According to r2SCAN, the lithium zinc oxide Li6ZnO4 (#137) has a magnetic moment per atom of 0.00 μ_B/atom.
According to HSE06, the magnesium cadmium telluride Mg2CdTe3 (#131) has a magnetic moment per atom of 0.00 μ_B/atom.
At the PBEsol level, the iridium osmium oxide IrOs2O6 (#136) shows a formation energy from the elements of -0.97 eV atom⁻¹.
At the DD-r2SCANH with spin-orbit coupling level, CsRu(CN)3 (Fm-3m) shows a DD-r2SCANH minimum direct gap minus fundamental gap of 0.06 eV.
At the r2SCAN level, BaSr4O5 (C2/m) shows a calculated electronic band gap of 3.41 eV.
At the PBEsol level, the (001) face of scandium hafnium nitride ScHf2N3 (#71) shows a surface energy γ of 1.68 J m⁻².
According to r2SCAN, TiAl5 (P6322) has a G of 49 GPa and a tensile modulus of 127 GPa.
At the r2SCAN level, the scandium zirconium nitride Sc2ZrN3 (#164) shows a variation of reflectance R with polarisation at 555 nm of 0 points.
According to r2SCAN+rVV10, cesium auride (#225) has an incompressibility of 12 GPa.
According to r2SCAN, with HSE06's ε∞, the titanium niobium vanadium oxide TiNbVO6 (#12) has a max. Gamma-point phonon frequency (incl. LO/TO splitting) of 946 cm^-1 and a refractive index for light polarised along the slowest principal axis of 2.25.
At the r2SCAN+rVV10 level, Lu2PSe (#123) shows an incompressibility of 99 GPa.
According to r2SCAN, Sb2Se2SrTe8 (#20) has a density of 5.37 g cm⁻³, an energy relative to competing phases of 125 meV atom⁻¹ and a cohesive energy per atom of 2.63 eV atom⁻¹.
According to HSE06+D3, intermetallic NaAlSn3 (#62) has a calculated smallest direct gap of 0.33 eV, a density of 4.98 g cm⁻³ and an energy relative to competing phases of 35 meV atom⁻¹.
At the PBEsol level, P2SV3 (#194) shows a G of 144 GPa and a tensile modulus of 346 GPa.
According to r2SCAN, Bi4O11PbTa2Te (#4) has a density of 9.31 g cm⁻³ and a cohesive energy per atom of 5.13 eV atom⁻¹.
According to r2SCAN+U, nickel orthosilicate olivine has a largest atomic magnetic moment of 1.72 μ_B, a saturation magnetic polarisation Js of 0.00 T and an E(lowest non-FM order) − E(FM) of -4 meV per magnetic atom. Experimentally, Ni2SiO4 (Pnma) has an ordered moment of 2.08 μB (for Ni, the larger of two sites' moments, at 2 K, by neutron diffraction, on a powder).
According to PBEsol, B5CMg3 (#187) has an incompressibility of 161 GPa.
At the HSE06 level, Al2Cd3MgNa2Te8 (#81) (elements: Cd and Mg) shows a lowest Cd–Mg antisite pair formation energy of -0.01 eV.
At the r2SCAN level, the calcium zinc antimonide Ca3Zn3Sb4 (#220) shows an average volume per atom of 24.6 Å^3/atom.
According to r2SCAN, the lutetium scandium oxide Lu2Sc3O7 (#12) has a photon-energy span of the optically clear window above the lowest-lying plasmon mode of 3.73 eV, a bandwidth of hyperbolic dispersion of 0.73 eV, a C* of 17, a L* of 37, a CIELAB a* of 15 and a yellowness (b*) of 8.
At the HSE06 level, BaGeLa2Se2 (#164) shows a magnetic moment per atom of 0.00 μ_B/atom.
According to r2SCAN+rVV10, the gallium selenide Ga2Se5 (#12) has a formation energy from the elements of -0.46 eV atom⁻¹.
According to r2SCAN, intermetallic TcRu (#51) has a magnetic moment per atom of 0.00 μ_B/atom.
At the r2SCAN+rVV10 level, the barium magnesium telluride BaMgTe2 (#122) shows a magnetic moment per atom of 0.00 μ_B/atom.
At the r2SCAN+rVV10 level, Sr2Be2Al2O7 (R-3m) shows a lowest optical phonon frequency of -57 cm^-1 and a max. Gamma-point phonon frequency (incl. LO/TO splitting) of 1140 cm^-1.
According to HSE06, Te2Se (C2) has a calculated smallest direct gap of 1.23 eV.
At the r2SCAN+U level, Cu3Hf2Nb2O12 (Pn-3) shows a formation energy from the elements of -2.57 eV atom⁻¹.
At the HSE06 level, the sodium lithium lutetium oxide Na4Li2Lu4O9 (#11) shows an average volume per atom of 13.1 Å^3/atom.
At the TASK level, the yttrium copper sulfide YCu3S3 (#148) shows a calculated smallest vertical gap minus fundamental gap at the TASK level of 0.41 eV.
At the r2SCAN level, the strontium yttrium bismuth oxide Sr2YBiO6 (#14) shows a calculated electronic band gap of 2.77 eV.
According to r2SCAN+U, orthorhombic CuTa2O6 (Pmmm) has a calculated electronic band gap of 1.72 eV. Experimentally, CuTa2O6 (phase not stated) has a band gap of 2.4 eV.
According to r2SCAN+rVV10, SbTeY (#129) has a G of 33 GPa and a tensile modulus of 84 GPa.